Computed values

HSE06 gives B11 TiAu (+1.6% uniaxial strain along [001]) a calculated band-gap energy of 0.00 eV.
PBEsol predicts that Ba2PtFeZn6 [Fm-3m] has an electronic density of states near the Fermi level (within about 0.2 eV) of 0.524 states/eV per atom.
HSE06 predicts that InAlAsSb [P2₁/m, No. 11] (on the lattice of InAlPSb) has a calculated band-gap energy of 0.00 eV.
PBEsol predicts that ZrTiPd₂Si₂ [R3m, No. 160] (+0.8% biaxial strain in the (11-20) plane) has an onset of the high-absorption region (α ≥ 10/μm) of 1.501 eV, a 589 nm reflectivity of 59.54 %, a n(589 nm) of 5.272, an imaginary refractive index (589 nm) of 3.575, a n(193 nm) of 1.370 and an imaginary refractive index (193 nm) of 2.706.
PBEsol gives Sc4MnPd2Zn [R-3m] (remark: without LO-TO splitting) a highest Γ-point phonon frequency of 255 cm^-1.
r2SCAN gives CrAl₂ [Pnma, No. 62] (spins ferromagnetic) an electronic density of states near the Fermi level (within about 0.4 eV) of 0.459 states/eV per atom, a spin polarization P close to the Fermi level of -16.19 % and a maximum atom-resolved spin moment of 2.122 μ_B.
r2SCAN gives V2Si2O7 [Fd-3m] a directionally averaged hole effective mass (harmonic mean) of 2.868 m0 and a maximum atom-resolved spin moment of 1.913 μ_B.
In experiments on GaSe (P63mc), the band gap is 2.3 eV (film, 3 layers, 77 K, scanning tunnelling spectroscopy). rev-vdW-DF2 predicts that 4H-GaSe (+1.2% shear strain between [11-20] and [0001]) has a calculated minimum direct band gap of 0.680 eV.